{"compound": "MgZn4O5", "space_group": "C2/m, #12", "system": "-1% biaxial strain in the (001) plane", "method": "PBEsol", "conduction-band effective mass [m₀]": 0.22}
{"compound": "BaCaTi2O6", "space_group": "Pm, #6", "method": "PBEsol", "conduction-band effective mass [m₀]": 0.67}
{"compound": "beta-bismuth monoiodide", "space_group": "C2/m, #12", "system": "+1.5% uniaxial strain along [100]", "measured": "BiI (C2/m): electron mass = 0.15 m_e (2.6e+18 carriers per cm³, in the basal plane, Shubnikov-de Haas cyclotron mass)", "method": "LDA", "conduction-band effective mass [m₀]": 0.17}
{"compound": "Sr2HfZrO6", "space_group": "P4/mmm, #123", "system": "on the lattice of Ba2HfZrO6", "method": "PBEsol", "conduction-band effective mass [m₀]": 0.50}
{"compound": "GaAlO3", "space_group": "R3m, #160", "system": "-1.6% biaxial strain in the (11-20) plane", "method": "PBEsol", "conduction-band effective mass [m₀]": 0.29}
{"compound": "GeSi2N4", "space_group": "Cc, #9", "system": "+1% biaxial strain in the (001) plane", "method": "PBEsol", "conduction-band effective mass [m₀]": 0.43}
{"compound": "WMoS2Se2", "space_group": "P3m1, #156", "system": "+1% biaxial strain in the (0001) plane", "method": "GFN1-xTB (tight binding)", "conduction-band effective mass [m₀]": 0.91}
{"compound": "Ga2SeS", "space_group": "P-6m2", "system": "+2% uniaxial strain along [1-100], other dimensions held", "method": "GLLB-SC", "conduction-band effective mass [m₀]": 0.19}
{"compound": "NaAsSe2", "space_group": "R-3m, #166", "method": "PBE", "conduction-band effective mass [m₀]": 0.15}
{"compound": "InGaAlSb3", "space_group": "Cm, #8", "method": "LDA", "conduction-band effective mass [m₀]": 0.03}
{"compound": "Si5GeN8", "space_group": "Pm, #6", "system": "+1.5% biaxial strain in the (001) plane", "method": "GFN1-xTB (tight binding)", "conduction-band effective mass [m₀]": 0.96}
{"compound": "In2TeSe", "space_group": "Cm, #8", "method": "PBE+D3(BJ)", "remark": "doubtful", "conduction-band effective mass [m₀]": 0.13}
{"compound": "TiSiC2", "space_group": "P63mc, #186", "method": "AM05+SOC", "conduction-band effective mass [m₀]": 0.37}
{"compound": "Mg3SnO4", "space_group": "Cm, #8", "system": "on the lattice of Mg3ZnO4", "method": "LDA", "conduction-band effective mass [m₀]": 1.31}
{"compound": "PbSnO2", "space_group": "P4mm", "method": "GLLB-SC", "conduction-band effective mass [m₀]": 0.30}
{"compound": "Pb3ZrHf2O9", "space_group": "P4/mmm, #123", "method": "r2SCAN", "remark": "doubtful", "conduction-band effective mass [m₀]": 0.29}
{"compound": "Li2BiNbO6", "space_group": "R-3", "system": "-1% biaxial strain in the (0001) plane", "method": "r2SCAN", "conduction-band effective mass [m₀]": 0.66}
{"compound": "K4PtPdC4", "space_group": "P-3m1", "method": "PBEsol", "conduction-band effective mass [m₀]": 0.31}
{"compound": "CdMgSSe", "space_group": "P3m1, #156", "method": "PBE+D3(BJ)", "conduction-band effective mass [m₀]": 0.16}
{"compound": "Si2N2O", "space_group": "Cmc21", "system": "+1.2% biaxial strain in the (010) plane", "method": "PBE", "conduction-band effective mass [m₀]": 0.46}
{"compound": "Ga2AlP2As", "space_group": "P3m1", "method": "LAK", "conduction-band effective mass [m₀]": 0.42}
{"compound": "BaSrZr2O6", "space_group": "Amm2", "method": "RPBE", "conduction-band effective mass [m₀]": 0.54}
{"compound": "Ba4Y2ScAlSe10", "space_group": "Cm", "method": "PBEsol", "conduction-band effective mass [m₀]": 0.43}
{"compound": "Ti2Si3C5", "space_group": "R3m, #160", "method": "r2SCAN", "remark": "doubtful", "conduction-band effective mass [m₀]": 0.75}